Calculated properties

HSE12s predicts that a gold atom occupying a hafnium lattice site in tetragonal SrHfO3 (site fraction 1/8) has a theoretical maximum bandgap in the neighbourhood of the Fermi energy of 1.918 eV, a theoretical E_gap (HOMO-LUMO) of 1.214 eV, a cell spin magnetic moment of 1 μ_B and a maximum spin magnetic moment on a single atom of 0.440 μ_B. When undoped SrHfO3 (cubic perovskite, Pm-3m) is measured, the band gap is 6.1 eV.

DFT-LDA gives an oxygen atom occupying a chlorine lattice site in rorisite (CaFCl) (space group #129) (1-in-8 doping, with +1.2% equibiaxial strain parallel to (001)) a theoretical maximum bandgap in the neighbourhood of the Fermi energy of 4.558 eV and a theoretical E_gap (HOMO-LUMO) of 0.618 eV.

GGA-PBEsol predicts that a neutral vacant silver site in LaAgSeTe (space group #166) (32 atoms per supercell) has a theoretical maximum bandgap in the neighbourhood of the Fermi energy of 1.210 eV and a theoretical E_gap (HOMO-LUMO) of 0.000 eV.

HSE12 gives Rh2O3(II)-type Fe2O3 (space group #60) a theoretical maximum bandgap in the neighbourhood of the Fermi energy of 2.973 eV, a theoretical E_gap (HOMO-LUMO) of 2.973 eV and a maximum spin magnetic moment on a single atom of 4.224 μ_B. Experiment gives Fe2O3 (α, R-3c) an ordered moment of 4.9 μB (for Fe, 4.2 K). Experiment gives Fe2O3 (α, corundum type, R-3c) a band gap of 2.1 eV.

RS-DDH predicts that nickel zinc oxide (Ni3ZnO7) (space group #148) has a theoretical maximum bandgap in the neighbourhood of the Fermi energy of 2.353 eV and a theoretical E_gap (HOMO-LUMO) of 2.353 eV.

r2SCAN meta-GGA gives a selenium atom occupying a molybdenum lattice site in MoO3-II (Se doping level: 12.5%) a theoretical maximum bandgap in the neighbourhood of the Fermi energy of 2.104 eV and a theoretical E_gap (HOMO-LUMO) of 2.104 eV. Measurements on undoped MoO3 (orthorhombic alpha-MoO3, Pnma) find a band gap of 3.2 eV.

HSE06 hybrid DFT predicts that scandium aluminum nitride (Sc4Al3N7) (space group #160) has a theoretical maximum bandgap in the neighbourhood of the Fermi energy of 1.364 eV and a theoretical E_gap (HOMO-LUMO) of 1.364 eV.

HSE06 hybrid DFT predicts that a silicon atom occupying a nitrogen lattice site (site 1 of 7) in gallium aluminum nitride (Ga6AlN7) (space group #160) (Si doping level: 4.76%) (remark: doubtful: a missing or small moment may come from starting with too little spin, or none) has a theoretical maximum bandgap in the neighbourhood of the Fermi energy of 1.307 eV.

vdW-DF-cx predicts that a neutral vacant oxygen site in SrB2PbO6 (space group #148) (40 atoms per supercell) has a theoretical maximum bandgap in the neighbourhood of the Fermi energy of 1.777 eV and a theoretical E_gap (HOMO-LUMO) of 1.397 eV.

PBEsol+D3(BJ) predicts that calcium aluminum selenide (Ca2Al2Se5) (space group #164) has a theoretical maximum bandgap in the neighbourhood of the Fermi energy of 0.721 eV and a theoretical E_gap (HOMO-LUMO) of 0.721 eV.

r2SCAN meta-GGA predicts that a neutral sulfur antisite on the selenium site in Pb2Sn2S3Se (space group #99) (32 atoms per supercell) (remark: doubtful: the cells may differ in a second way, such as a distortion that only some of them made, so their differences needn't come from the stated change) has a theoretical maximum bandgap in the neighbourhood of the Fermi energy of 0.591 eV.

HSE06 hybrid DFT gives a bismuth atom occupying a zinc lattice site in KZnB3O6 (space group #2) (site fraction 1/4) a theoretical maximum bandgap in the neighbourhood of the Fermi energy of 2.576 eV, a theoretical E_gap (HOMO-LUMO) of 2.044 eV and a cell spin magnetic moment of 1 μ_B.

HISS gives a bromine atom occupying a sulfur lattice site (next to 2 Th) in Cs2ThH2S4 (space group #2) (site fraction 1/16) (remark: doubtful) a theoretical maximum bandgap in the neighbourhood of the Fermi energy of 3.693 eV, a cell spin magnetic moment of 0.500 μ_B and a maximum spin magnetic moment on a single atom of 0.077 μ_B.

HSE06 hybrid DFT predicts that RhAsS (space group Pca21) has a theoretical maximum bandgap in the neighbourhood of the Fermi energy of 1.867 eV and a theoretical E_gap (HOMO-LUMO) of 1.867 eV. When RhAsS (phase not stated) is measured, the band gap is 1.2 eV.

HSE06 hybrid DFT gives InAl4P2As3 (space group #8) a theoretical maximum bandgap in the neighbourhood of the Fermi energy of 2.146 eV and a theoretical E_gap (HOMO-LUMO) of 2.146 eV.

DFT-LDA predicts that a bromine atom occupying a chlorine lattice site in LiH2OCl (space group #51) (site fraction 1/8) has a theoretical maximum bandgap in the neighbourhood of the Fermi energy of 4.688 eV and a theoretical E_gap (HOMO-LUMO) of 4.688 eV.

HSE06 hybrid DFT gives a selenium atom occupying a tellurium lattice site (site 1 of 2) in Zn4STe3 (space group #38) (site fraction 1/12) a theoretical maximum bandgap in the neighbourhood of the Fermi energy of 1.474 eV and a theoretical E_gap (HOMO-LUMO) of 1.474 eV.

HSE06 hybrid DFT predicts that Rb substituting for Cs (site 2 of 2) in Cs2GeSe4 (space group C2/m) (1 in 12) has a theoretical maximum bandgap in the neighbourhood of the Fermi energy of 2.672 eV and a theoretical E_gap (HOMO-LUMO) of 2.672 eV.

DD-PBE0 gives Cd substituting for In in La3InO6 (space group Cmc21) (1 in 4) (remark: doubtful) a theoretical maximum bandgap in the neighbourhood of the Fermi energy of 2.636 eV.

GGA-PBEsol predicts that a neutral gallium antisite on the antimony site in RbGaSbH (space group #156) (36 atoms per supercell) has a theoretical maximum bandgap in the neighbourhood of the Fermi energy of 0.373 eV and a theoretical E_gap (HOMO-LUMO) of 0.373 eV.

SCAN0 gives Cd substituting for Tl in AgTl2CrCl6 (space group C2/m) (1 in 8) a theoretical maximum bandgap in the neighbourhood of the Fermi energy of 2.588 eV, a cell spin magnetic moment of 13 μ_B and a maximum spin magnetic moment on a single atom of 3.300 μ_B.

r2SCAN+rVV10 predicts that Hf substituting for Sn in SnSb2Te4 (space group R-3m) (1 in 4) has a theoretical maximum bandgap in the neighbourhood of the Fermi energy of 0.466 eV and a theoretical E_gap (HOMO-LUMO) of 0.000 eV.

CAM-B3LYP predicts that a selenium atom occupying a sulfur lattice site in calcium palladium sulfide (CaPd3S4) (space group #223) (site fraction 1/16) (remark: doubtful) has a theoretical maximum bandgap in the neighbourhood of the Fermi energy of 1.923 eV and a theoretical E_gap (HOMO-LUMO) of 1.923 eV.

HSE12 gives a neutral vacant niobium site in LaGe2NbO8 (space group #82) (60 atoms per supercell) a theoretical maximum bandgap in the neighbourhood of the Fermi energy of 2.794 eV, a theoretical E_gap (HOMO-LUMO) of 0.473 eV, a cell spin magnetic moment of 3 μ_B and a maximum spin magnetic moment on a single atom of 0.609 μ_B.